Computed values

r2SCAN gives gray antimony (Sb) ([11̄00] axis strained uniaxially by -0.75%) a lowest optical-branch frequency at the BZ center (negative for an imaginary mode) of 110.0 cm-1.
GLLB-SC predicts that CsCu2Br3 (Cmcm) (-1% uniaxial strain along [010]) has a hole eff. mass (directional harmonic avg.) of 1.558 m_0.
GW (G0W0@PBE) predicts that Al3PAs2 (I-4m2) has a calculated Eg (direct) of 2.497 eV.
MACE-MPA-0 (machine-learned potential) predicts that Cd₃Sn₅O₈ (#42) (remark: doubtful: it includes the strain energy of another functional's geometry) has a heat of formation of -1.21 eV atom⁻¹.
PBEsol predicts that half-Heusler YPdBi (F-43m) has a G_Hill of 41.75 GPa, an isotropic Young's modulus in the Voigt–Reuss–Hill (VRH) scheme of 108.1 GPa, an elastic tensor component C11 of 141.6 GPa, an elastic tensor component C12 of 61.27 GPa, an elastic tensor component C44 of 42.83 GPa and a ν (Hill average) of 0.295.
GW (G0W0@PBE) predicts that SrMgBr4 (P4/mmm) has a calculated E_gap of 3.77 eV.
PBE predicts that NaFeF3 (Cmcm) (spins alternating (110) planes) has an atomic volume of 12.4 A^3/atom. Experimentally, NaFeF3 (Cmcm) has a volume of 11.95 Å³/atom (300 K, diffraction).
PBE predicts that copper(I) oxide (#224) (remark: without LO-TO splitting) has a highest Γ-point phonon frequency of 609 cm-1. Experimentally, it has a highest zone-centre phonon of 79 meV (Γ4- (Γ15-) mode).
PET-OMat-S (machine-learned potential) gives Ag3Zn3Pb2 (Pmm2) (remark: without LO-TO splitting) a highest Γ-point phonon frequency of 161 cm-1.
PET-OMAD-S+D3(BJ) (machine-learned potential) predicts that Sc₆GaN₇ (#166) has a heat of formation of -1.95 eV atom⁻¹.
PBEsol gives iron mononitride (#139) a calculated E_gap of 0.00 eV.
LDA gives BCT-zinc oxide (at 1.5 gigapascals) an atomic volume of 11.8 A^3/atom. As measured, ZnO (P63mc) at ambient pressure has a volume of 11.90 Å³/atom (293 K, diffraction).
PBEsol gives wurtzite gallium antimonide (under biaxial strain of +0.5% in the (0001) plane) a calculated E_gap of 0.00 eV. When GaSb (P63mc) is measured, the band gap is 0.84 eV (nanostructure, monochromated valence EELS onset).
PBEsol gives InGaN2 (P63mc) (at 8 GPa) a hole eff. mass (directional harmonic avg.) of 0.689 m_0.
PBE gives ScCo₃B₂ (#191) (under biaxial strain of +0.75% in the (112̄0) plane) an out-of-plane strain ε⊥ for the (112̄0) orientation of -0.501 %.
PBEsol predicts that Ga2AlAsSb2 (P3m1) (+1.5% biaxial strain in the (0001) plane) has an out-of-plane strain ε⊥ for the (0001) orientation of -0.766 %.
PBEsol predicts that Ba₂Zr₆BCl₁₇ (#87) (under biaxial strain of +2.4% in the (110) plane) (remark: doubtful) has a hole eff. mass (directional harmonic avg.) of 2.390 m_0.
PET-MAD-S 1.6+D3(BJ) (machine-learned potential) predicts that WMo₃S₂Se₆ (#8) (under biaxial strain of -1.5% in the (100) plane) has an atomic volume of 19.5 A^3/atom.
r2SCAN predicts that Sn₃Ge₂Pb (#156) has a density of states N(E) averaged over approximately EF ± 0.2 eV of 0.161 states/eV per atom.
PBEsol predicts that LuYAl₂O₆ (#123) has a hole eff. mass (directional harmonic avg.) of 0.723 m_0.
LDA gives Nb₃MoS₇Se (#156) (under biaxial strain of +1.5% in the (0001) plane) an atomic volume of 18.8 A^3/atom.
PBEsol gives K2MoCl6 (Fm-3m) a density of states N(E) averaged over approximately EF ± 0.2 eV of 0.550 states/eV per atom, a near-EF spin polarization of 100 % and a max. atomic spin moment ms of 1.610 Bohr magnetons.
PBE+U gives Na2CaCoF7 (Ima2) an atomic volume of 15.1 A^3/atom.
MACE-MPA-0 (machine-learned potential) predicts that Be2TaVC2 (P-6m2) has a heat of formation of -0.29 eV atom⁻¹.